First-principles data

tetragonal ordered In<sub>0.5</sub>Al<sub>0.5</sub>Zr<sub>3</sub> (No. 123) by WC -> DOS near E<sub>F</sub> (about ±0.2 eV) 0.775 states/eV per atom
Ta2VRh (P4/mmm) by r2SCAN -> V/N 15.6 Å^3/atom
monoclinic HfW<sub>4</sub>S<sub>10</sub> (No. 12) by r2SCAN+rVV10 -> V/N 19.2 Å^3/atom
RhPdO<sub>2</sub> delafossite, -3% uniaxial strain along [11-20] by PET-OMat-S (machine-learned potential) -> lowest zone-centre optic mode frequency (negative when imaginary) 131.8 cm^-1
rhombohedral ordered SnSe<sub>0.5</sub>S<sub>1.5</sub> (No. 166), -1.2% biaxial strain in the (0001) plane by PBEsol -> E(ε) − E(0) 1.947 meV/atom, mean in-plane normal stress in the tension-positive convention -1.115 GPa
monoclinic Tl<sub>2</sub>Pb<sub>2</sub>S<sub>3</sub> (No. 12), +1% biaxial strain in the (001) plane by r2SCAN+rVV10 (remark: without LO-TO splitting) -> ω<sub>max</sub>(Γ) 249 cm^-1
hexagonal Sc<sub>3</sub>N (No. 193) by r2SCAN -> V/N 19.2 Å^3/atom
zincblende MgTe, -2% uniaxial strain along [110] by PBEsol -> V/N 33.2 Å^3/atom [experiment: unstrained MgTe (P63mc): volume = 32.42 Å³/atom (diffraction)]
rhombohedral BaGa (No. 166), +3% uniaxial strain along [11-20], other dimensions held by PBEsol -> calculated electronic band gap 0.00 eV
monoclinic ordered HfSi<sub>0.75</sub>Ge<sub>0.25</sub> (No. 6) by WC -> DOS near E<sub>F</sub> (about ±0.4 eV) 0.263 states/eV per atom
Ti3S2Te4 (P3m1), at 2 GPa by BEEF-vdW -> V/N 24.2 Å^3/atom
tetragonal Li<sub>5</sub>AgSb<sub>2</sub>O<sub>8</sub> (No. 81) by AM05 -> ΔE<sub>f</sub> -1.42 eV per atom